Compound & Symmetry & Case & Functional & Remark & Result & experiment \\
\hline
SrAg2In5 & - & slab model of the (010) surface, ~12 Å thick, indexed on the ordered crystal's axes, outermost In replaced by Pb & N12 & - & WF 3.3 eV & - \\
BaLa2Co & P-3m1 & - & DFT (PBEsol) & - & bulk modulus K 22 GPa & - \\
ScHfAg4 & P4/mmm & - & DFT (PBEsol) & - & density of states N(E) averaged over approximately EF ± 0.4 eV 0.408 states/eV per atom & - \\
YCuPb & P63mc & (10-10) face, 15.8 Å slab & DFT (r2SCAN) & - & average nearest-neighbor distance 2.784 Å; extent of the slab's atomic coordinates along the surface normal 14.90 Å; minimum interatomic distance 2.689 Å & - \\
PbCd2Te3 & Pmn21 & neutral vacancy on the lead sublattice, calculated in a cell of 24 atoms & DFT (PBEsol) & - & average outward breathing displacement of the defect's nearest neighbours -0.471 Å; maximum host-atom displacement 0.787 Å & - \\
CsKNa2SeTe & P4mm & - & DD-r2SCANH & - & calculated band gap 3.8 eV & - \\
NaYP2S6 & P-1 & neutral S vacancy (site 3 of 6), 40-atom cell, from the pure elements & DFT (PBEsol) & - & E_f 1.3 eV & - \\
SnMoPtSe6 & Cm & - & mBEEF & doubtful: it includes the strain energy of another functional's geometry & formation energy from the elements -0.2 eV per atom & - \\
Ag6NiRh2Au3 & Cmmm & - & DFT (LDA) & - & density of states N(E) averaged over approximately EF ± 0.4 eV 0.918 states/eV per atom; spin polarization P close to the Fermi level -21.83 %; maximum local spin moment 0.467 μB & - \\
Cs2LiIrBr6 & P-3m1 & - & hybrid DFT (HSE06) & - & lattice constant a 7.664 Å; unit-cell parameter c 6.529 Å; D_calc 4.722 g cm⁻³; average nearest-neighbor distance 2.779 Å; minimum interatomic distance 2.502 Å & - \\
chalcopyrite magnesium silicon arsenide & - & substitutional iron on the silicon site, sublattice concentration 1/8 & hybrid DFT (HSE06) & - & calculated largest energy gap near the Fermi level 1.045 eV; calculated highest occupied to lowest unoccupied eigenvalue gap 0.000 eV; M_tot per cell 4 μB; maximum local spin moment 3.547 μB & undoped MgSiAs2 (I-42d): optical gap = 1.83 eV (at an unstated temperature) \\
CrGeO4 & I41md & (110) face, 8.8 Å slab & hybrid DFT (HSE06) & doubtful: it includes the strain energy of another functional's geometry & surface energy per unit area 1.3 J m-2 & - \\